Q: What does LDA give for a 2D form of BP [P6_3/mmc] (2 layers)?
A: The theoretical minimum direct band gap is 0.294 eV.
In experiments on BP (F-43m), the smallest direct gap is 4.25 eV (film, photo- and electroreflectance).